Computed values

We ran r2SCAN on La1 Li2 Pd2 (I4/mmm) and found that its V/N is 19.6 Å^3/atom.

When Al2 Li3 Nb3 O12 (R-3) is calculated with r2SCAN, the V/N is 10.4 Å^3/atom.

When Tl2GeF6 (Fm-3m) is calculated with r2SCAN+rVV10, the V/N is 16.5 Å^3/atom.

We ran r2SCAN on Cu2 Mn1 Sn1 (Fm-3m) and found that its V/N is 14.9 Å^3/atom. In the lab, it shows a volume of 14.72 Å³/atom (diffraction).

We ran r2SCAN+rVV10 on F4 Rb1 Sc1 (P4/mmm) and found that its V/N is 17.7 Å^3/atom.

We ran r2SCAN on Cu1 Li5 Sn2 (I-42d) and found that its V/N is 16.5 Å^3/atom.

We ran r2SCAN+rVV10 on HgPb2P2 (P-3m1) and found that its V/N is 30.6 Å^3/atom.

We ran r2SCAN on As1 Hf1 Pd1 (P-62m) and found that its V/N is 17.0 Å^3/atom.

We ran r2SCAN+rVV10 on Cu1 La1 Lu1 Sb1 Te2 (Cmcm) and found that its V/N is 27.4 Å^3/atom.

When Be2 Si2 Yb1 (I4/mmm) is calculated with r2SCAN, the V/N is 14.4 Å^3/atom.

When Au1 N2 Zr1 (P6_3/mmc) is calculated with PBE, the V/N is 15.0 Å^3/atom.

We ran r2SCAN+rVV10 on Cd1 Cs3 H5 (I4/mcm) and found that its V/N is 23.7 Å^3/atom.